RbZn(HSeO3)2Cl (P2/c): calculated and measured properties

Volume. Experiment gives 15.89 Å³/atom (293 K, diffraction). Calculations give 15.9 Å³/atom with r2SCAN.